First-principles data

With r²SCAN, we obtain for L12 Mn3Sb a minimum swap energy ΔE_swap over pairs of unlike atoms of 1.68 eV.
With r2SCAN+rVV10, we obtain for the (210) surface of Sc5Te4 (space group I4/m) a surface energy per unit area of 0.61 J/m2.
With r2SCAN+rVV10, we obtain for C5Ca4FeNi2 (space group C2/m) a shear modulus G of 36 GPa and an E of 94 GPa.
Calculations on the (100) surface of pyrite-type CdS2 (space group Pa-3) with r2SCAN+rVV10 yield an IP of 5.23 eV.
With HSE, we obtain for Ga4Mg8O16Ti (space group P-1) a calculated band gap E_g of 4.63 eV.
With r²SCAN, we obtain for the (100) surface of Ge4Y2Zr3 (space group P2_1/c) an O adsorption energy (r2SCAN) of -2.542 eV.
With GGA-PBEsol, we obtain for GaN2Zr4 (space group P6_3/mmc) a formation enthalpy of -1.30 eV atom⁻¹.
Calculations on the (001) surface of Ge2Pd5Tb2 (space group P4/mmm) with r²SCAN yield a work function φ of 3.16 eV.
With r2SCAN+rVV10, we obtain for B4SmTa (space group Pbam) a shear modulus G of 188 GPa and an E of 437 GPa.
Calculations on gamma′-trinickel aluminide with r²SCAN yield a maximum local magnetic moment of 0.37 μ_B, a magnetisation μ_0M of 0.24 T, an abs(P(E_F)) of 60 % and an energy change from FM to the most stable non-FM ordering of 28 meV per magnetic atom. In experiments on it, the ordered moment is 0.075 μB (cubic Cu3Au type (L1_2), for Ni, magnetisation) and the saturation moment per atom is 0.0563 μB (magnetization measurement).
Calculations on AlNb5Sn2 (space group I4/mcm) with r²SCAN yield a calculated band gap E_g of 0.00 eV.
Calculations on Cl4Cs2Mg (space group I4/mmm) with PBE0 yield a total magnetic moment per atom of 0.00 Bohr magnetons per atom.
With r2SCAN+rVV10, we obtain for Bi2Ge3S6 (space group R3m) a compression modulus of 31 GPa.
With r2SCAN+rVV10, we obtain for GaLu4S3 (space group I4/mmm) a degree of elongation of the equilibrium particle shape of 1.06, an ECS flatness of 1, a weighted surface energy of the Wulff shape of 1.02 J/m2, an E_f of a 5 nm nanoparticle of -1.628 eV atom⁻¹, a sphericity of the Wulff shape of 0.82 and a relative area of the {001} form in the equilibrium morphology of 27.7 %.
Calculations on the (001) surface of Sc5HfN4 (space group C2/m) with r²SCAN yield a surface energy per unit area of 1.80 J/m2.
Calculations on yttrium vanadate (space group I4_1/amd) (permittivity: HSE06) with an optimally tuned hybrid with spin-orbit coupling and HSE06's permittivity yield a calculated band gap E_g of 5.22 eV. Measurements on it find a band gap of 3.8 eV (zircon, single crystal, optical absorption and reflectance).
With r2SCAN+rVV10, we obtain for PdSr2Zn (space group R3m) a formation enthalpy of -0.45 eV atom⁻¹.
With r2SCAN+rVV10, we obtain for CuPt-ordered AsIn2Sb a compression modulus of 51 GPa.
With r²SCAN, we obtain for Li2IrSi3 (space group P63/mmc) a calculated density of 5.70 g/cm^3, a formation energy ΔE_cp relative to the most competing phases of -27 meV atom⁻¹, a cohesive energy of the solid of 4.56 eV atom⁻¹ and an electronic DOS g(E_F) of 0.24 per eV per atom.
Calculations on the (111) surface of HfMoNb2 (space group F-43m) with r²SCAN yield a surface energy per unit area of 2.42 J/m2.
Calculations on the (211) surface of MgHgSn2P4 (space group I-4) with r2SCAN+rVV10 yield a surface energy per unit area of 0.80 J/m2.
With r²SCAN, we obtain for α-NaFeO2-type potassium bismuth disulfide a formation enthalpy of -0.94 eV atom⁻¹.
With B3LYP, we obtain for GaNO2Zn2 (space group Cmc2_1) a calculated direct band gap of 2.86 eV, a calculated band gap with SOC of 2.86 eV, a calculated density of 5.63 g/cm^3 and a formation energy ΔE_cp relative to the most competing phases of 17 meV atom⁻¹.
With r²SCAN, we obtain for the (001) surface of Al4FeMn3 (space group P4/mmm) a surface energy per unit area of 2.11 J/m2.
Calculations on Cd2InPt (space group P4_2/mnm) with r2SCAN+rVV10 yield a mean atomic volume of 22.4 Å3/atom.
With RPBE, we obtain for the (11-20) surface of SbSnTi4 (space group P-6m2) a DFT-RPBE adsorption energy E_ads of H of -1.03 eV, an E_ads of OH (RPBE) of -1.94 eV and a DFT-RPBE adsorption energy of atomic hydrogen minus that of OH of 0.90 eV.
With r²SCAN, we obtain for NbNi4P4Zr4 (space group I4/m) a total magnetic moment per atom of 0.00 Bohr magnetons per atom.
Calculations on CKO3Rb (space group C2/c) with HSE yield a mean atomic volume of 17.0 Å3/atom.
Calculations on the (101) surface of Be2MgTe3 (space group Cc) with HSE06, as a correction to r2SCAN+rVV10 yield an IP_HSE06 of 5.78 eV and a hybrid-functional (HSE06) electron affinity at the most stable facet of 3.02 eV.
Calculations on Li2N2Sn (space group I-42d) with HSE yield a calculated direct band gap of 2.27 eV and a calculated band gap with SOC of 2.27 eV.
With r2SCAN+rVV10, we obtain for CdMg2Se2Te (space group Cmc2_1) a calculated density of 4.28 g/cm^3, a formation energy ΔE_cp relative to the most competing phases of 57 meV atom⁻¹ and a cohesive energy of the solid of 3.24 eV atom⁻¹.
With r²SCAN, we obtain for the (010) surface of CrB-type GeY a r2SCAN molecular adsorption energy of N2 of -0.84 eV.